{"formula": "HfTiN2", "sg": "#187", "case": "on the lattice of HfZrN2", "xc": "DFT (r2SCAN)", "remark": "without LO-TO splitting", "highest-frequency Γ mode without LO–TO splitting [1/cm]": 562}
{"formula": "AuGa2", "sg": "Fm-3m", "case": "on the lattice of AuAl2", "xc": "DFT (PBE)", "density of states N(E) averaged over approximately EF ± 0.2 eV [states/eV per atom]": 0.285, "⟨vF⟩ [10⁵ m/s]": 11.41}
{"formula": "wurtzite cadmium selenide", "sg": "#186", "case": "at 1 GPa", "xc": "DFT (PBEsol)", "CBM effective mass [m_0]": 0.06, "experimental value": "CdSe (P63mc) at ambient pressure: electron mass = 0.13 m_e (at Γ)"}
{"formula": "ZrMoN2", "sg": "#187", "xc": "DFT (r2SCAN)", "product of resistivity and electron mean free path in the ab plane [10⁻¹⁶ Ω m²]": 16.81, "product of resistivity and electron mean free path along the c direction [10⁻¹⁶ Ω m²]": 29.99}
{"formula": "TaVMoP3", "sg": "P-6", "xc": "PET-OMAD-S (machine-learned potential)", "frequency of the lowest Γ-point optical mode (negative values denote imaginary frequencies) [1/cm]": 169.5}
{"formula": "hexagonal vanadium diboride", "xc": "DFT (r2SCAN)", "volume per atom [A^3/atom]": 7.8, "experimental value": "volume = 7.82 Å³/atom (diffraction)"}
{"formula": "LuAuGe", "sg": "#186", "case": "+1.5% biaxial strain in the (0001) plane", "xc": "DFT (r2SCAN)", "strain energy per atom [meV atom⁻¹]": 6.627, "avg. in-plane stress (+ = tension) [GPa]": 3.466}
{"formula": "2H-SiC", "sg": "P63mc", "case": "+2% biaxial strain in the (0001) plane", "xc": "DFT (PBEsol)", "polycrystalline shear wave velocity [km s⁻¹]": 7.557, "Debye temperature ΘD from the average sound velocity [K]": 1121, "experimental value": "unstrained SiC (3C, F-43m): Debye temperature = 1200 K (300 K); unstrained SiC (phase not stated): transverse speed of sound = 7220 m/s (ceramic, sintered, high density plate, ultrasound)"}
{"formula": "Cu3AgO2", "sg": "#166", "xc": "RPBE", "remark": "doubtful: it includes the strain energy of another functional's geometry", "formation energy referenced to the Pn-3m phases of Cu2O and Ag2O [meV atom⁻¹]": -6.070}
{"formula": "D022 VAl3", "sg": "I4/mmm", "case": "+4.5% uniaxial strain along [110], other dimensions held", "xc": "r2SCAN+D3(BJ)-ATM", "⟨vF⟩ [10⁵ m/s]": 2.179, "strain energy per atom [meV atom⁻¹]": 26.38, "uniaxial stress (+ tensile, − compressive) [GPa]": 12.29}
{"formula": "beta-cobalt aluminide", "xc": "PET-OMat-S (machine-learned potential)", "E_form [eV/atom]": -0.61, "experimental value": "formation enthalpy = -26.4 kcal/mol, or -0.572 eV/atom (CsCl type)"}
{"formula": "PtCu", "sg": "#187", "xc": "PET-OMAD-S (machine-learned potential)", "E_form [eV/atom]": -0.14}
{"formula": "TaRuN", "sg": "#129", "xc": "DFT (PBEsol)", "bulk elastic modulus [GPa]": 321}
{"formula": "KRh2P2", "sg": "#139", "xc": "DFT (PBEsol)", "volume per atom [A^3/atom]": 19.4, "experimental value": "volume = 19.59 Å³/atom (diffraction)"}
{"formula": "Nb", "sg": "Im-3m", "xc": "DFT (PBE)", "bulk elastic modulus [GPa]": 169, "experimental value": "bulk modulus = 170 GPa (polycrystal, 293 K)"}
{"formula": "Heusler ZrCu2Al", "sg": "Fm-3m", "xc": "DFT (PBEsol)", "volume per atom [A^3/atom]": 14.7}
{"formula": "antifluorite magnesium silicide", "xc": "DFT (PBEsol)", "bulk elastic modulus [GPa]": 56, "experimental value": "bulk modulus = 55 GPa (Voigt average from measured stiffnesses)"}
{"formula": "TiW2", "sg": "#164", "xc": "DFT (LDA)", "E_form [eV/atom]": -0.10}
{"formula": "diamond (carbon)", "case": "+0.8% uniaxial strain along [001]", "xc": "GFN1-xTB (tight binding)", "remark": "without LO-TO splitting", "highest-frequency Γ mode without LO–TO splitting [1/cm]": 1314, "experimental value": "unstrained C (diamond, Fd-3m): highest zone-centre phonon = 1332 cm⁻¹ (single crystal, T2g, Raman)"}
{"formula": "spinel cadmium thioaluminate", "sg": "#227", "xc": "HSE06@PBE", "calculated energy band gap [eV]": 3.52, "experimental value": "CdAl2S4 (tetragonal, I-4): band gap = 4.2 eV (approximate)"}
{"formula": "GaScAl2N4", "sg": "#166", "xc": "PET-MAD-S 1.6 (machine-learned potential)", "c44 [GPa]": 150.2, "ν (Hill average)": 0.210, "polycrystalline longitudinal elastic wave velocity vl [km s⁻¹]": 9.653, "polycrystalline shear wave velocity [km s⁻¹]": 5.849, "Debye temperature ΘD from the average sound velocity [K]": 916.8}
{"formula": "TiPdGe", "sg": "F-43m", "case": "at 5 GPa", "xc": "DFT (PBEsol)", "a [Å]": 5.824, "crystallographic density Dx [g/cm3]": 7.630, "average nearest-neighbor distance [Å]": 2.522, "shortest bond length from Pd to its first coordination sphere [Å]": 2.522, "longest Pd bond length in the first coordination shell [Å]": 2.522, "ΔV/V0 [%]": -3.087}
{"formula": "B3P2N", "sg": "#44", "xc": "DFT (PBE)", "E_form [eV/atom]": -0.35}
{"formula": "GaAl3N2As2", "sg": "P-4m2", "xc": "DFT (PBEsol)", "crystallographic density Dx [g/cm3]": 4.272, "average nearest-neighbor distance [Å]": 2.150, "a [Å]": 3.618, "c lattice constant [Å]": 9.756, "average distance from the N site to its 4 nearest neighbors [Å]": 2.021}